| compound | method | calculated smallest direct gap [eV] | measured |
|---|---|---|---|
| rutile-type NiF2 | DFT-PBEsol | 1.161 | band gap 9.0 eV |
| cubic perovskite LiBaF3 | GW (G0W0@PBE) | 9.877 | optical gap 10.08 eV (single crystal, VUV absorption edge) |